BaZnO2 (P3221): theory against experiment

Volume
- experiment: 16.84 Å³/atom (diffraction)
- experiment: 17.00 Å³/atom (diffraction)
- calculated, r2SCAN+rVV10: 16.58 Å³/atom
- calculated, HSE: 16.82 Å³/atom